Calculated properties

Ti2Pt9Zn (P4/mmm)
functional: r²SCAN
lattice parameter a: 3.914 Å
c-axis lattice parameter: 11.70 Å

Al3Ni (Pmmm)
functional: r²SCAN
lattice parameter a: 2.783 Å
lattice parameter b: 3.627 Å
c-axis lattice parameter: 5.446 Å

IScTe (P3m1)
functional: r2SCAN+D3(BJ)
lattice parameter a: 4.108 Å
c-axis lattice parameter: 6.832 Å

CoCuLaP2 (I-4m2)
functional: GGA-PBEsol
lattice parameter a: 3.927 Å
c-axis lattice parameter: 9.958 Å

1T-S2Ta
functional: r2SCAN+D3(BJ)
lattice parameter a: 3.362 Å
c-axis lattice parameter: 5.929 Å
experiment: a = 3.365 Å (1T)

L12 Ni3Pt (Pm-3m), Zr_Ni defect, 1 out of 24
functional: GGA-PBEsol
lattice parameter a: 3.629 Å
mean distance between the dopant and its 12 nearest neighbours: 2.632 Å
relative change in volume per atom: 2.380 %

Ge2Sn (I-4m2)
functional: r²SCAN
lattice parameter a: 4.227 Å
c-axis lattice parameter: 17.98 Å
mass density: 5.457 g/cm^3
mean nearest-neighbour distance: 2.572 Å
shortest distance between non-H atoms: 2.516 Å

Cd2MgS5Zn2 (Imm2)
functional: HSE
lattice parameter a: 3.985 Å
lattice parameter b: 3.987 Å
c-axis lattice parameter: 28.46 Å
mass density: 3.967 g/cm^3
mean nearest-neighbour distance: 2.434 Å
shortest interatomic distance: 2.373 Å

C6MoSi5 (P3m1)
functional: r²SCAN
lattice parameter a: 3.090 Å
c-axis lattice parameter: 15.61 Å

BiOSe (I4/mmm), F_O defect, 1 out of 10
functional: r²SCAN
lattice parameter a: 4.018 Å
c-axis lattice parameter: 15.46 Å
mean distance between the dopant and its 4 nearest neighbours: 2.523 Å
relative change in volume per atom: 0.600 %

tetragonal KNbO3
functional: HSE
lattice parameter a: 3.955 Å
c-axis lattice parameter: 4.142 Å
experiment: a = 3.996, c = 4.063 Å (tetragonal perovskite, powder neutron diffraction)

I2S2Zr (P-1)
functional: HSE06+D3
lattice parameter a: 7.169 Å
lattice parameter b: 7.186 Å
c-axis lattice parameter: 8.020 Å
mass density: 4.279 g/cm^3
mean nearest-neighbour distance: 2.509 Å
mean interlayer d-spacing: 7.044 Å

Fe2Zr (I41/amd), Ti_Zr defect, doped at 1 in 8, biaxially strained by -1.5% in the (001) plane
functional: GGA-PBEsol
remark: doubtful
lattice parameter a: 4.818 Å
c-axis lattice parameter: 6.968 Å
mean distance between the dopant and its 16 nearest neighbours: 2.852 Å
relative change in volume per atom: -0.940 %

Mg15Y (P-6m2), Cu_Mg defect (site 1 of 5), 1 out of 45
functional: r²SCAN
lattice parameter a: 6.456 Å
c-axis lattice parameter: 10.25 Å
mean distance between the dopant and its 12 nearest neighbours: 3.076 Å
relative change in volume per atom: -1.413 %

Bi2FeGd6 (P-62m)
functional: GGA-PBEsol
remark: doubtful
lattice parameter a: 8.314 Å
c-axis lattice parameter: 4.115 Å
experiment: a = 8.366, c = 4.24 Å (290 K, diffraction)

NiRh2Ta (I4/mmm)
functional: r²SCAN
lattice parameter a: 3.905 Å
c-axis lattice parameter: 7.287 Å
mass density: 13.31 g/cm^3
mean nearest-neighbour distance: 2.670 Å
shortest interatomic distance: 2.670 Å